First-principles data

DFT-PBEsol run on Bi5SbSe9, sheet finished: electron affinity = 5.06 eV
PET-OMat-S (machine-learned potential) run on hafnium tantalum chromium nitride HfTaCrN₃ (No. 44) (remark: doubtful: it relaxed to a cell whose proportions differ from the given one's by over 8%) finished: cell volume per atom = 10.9 Å3/atom
PET-OMat-S (machine-learned potential) run on löllingite (FeAs₂) finished: cell volume per atom = 15.3 Å3/atom [experimental value: volume = 15.19 Å³/atom (diffraction)]
DFT-r2SCAN run on RuCoNiAl intermetallic (No. 216) finished: calculated band gap = 0.00 eV
DFT-PBE run on In2Hf2O7 (C2/m), (010) surface, 13.5 Å film finished: electron affinity = 4.34 eV
DFT-PBEsol run on B1 N1 (No. 36), neutral native boron interstitial, biaxially strained by +1.6% in the (112̄0) plane, cell of 32 atoms finished: total spin magnetic moment of the cell = 0.906 μ_B, largest on-site spin moment = 0.329 μ_B
DFT-PBE run on magnesium oxide MgO (No. 216), neutral native oxygen interstitial, supercell of 32 atoms finished: calculated largest spacing between adjacent energy levels near the Fermi level = 3.037 eV, calculated gap between the highest occupied and lowest unoccupied levels = 3.037 eV [experimental value: undoped MgO (Fm-3m): band gap = 7.7 eV (direct, optical)]
AM05 run on Li4BaP2 (I41/amd) finished: effective mass of electrons = 0.65 m_0